Computed values

cubic Y3Os4Ge13 (Pm-3n) / r²SCAN (remark: metallic, and in good metals electrons carry most of the heat) / bulk modulus divided by modulus of rigidity 1.75 / v_l 5.03 km/s / S-wave velocity V_S 2.86 km/s / mean acoustic wave velocity 3.18 km/s / Debye temp. 359 K / theoretical minimum κ_L 0.86 W/mK
trigonal BaCu2Se2 (P-3m1) / HSE06 / computed direct gap E_g^dir 1.61 eV / computed band gap including spin-orbit coupling 1.57 eV; vs measured: BaCu2Se2 (Pnma): band gap 1.63 eV (diffuse reflectance)
K3AcNp2Se6 (C2/m) / HSE06 / computed direct gap E_g^dir 1.63 eV
monoclinic Ta4CTe5 (C2/m) / r²SCAN / λ_dip (reflectance) 450 nm / reflectance at the dip minimum 37 %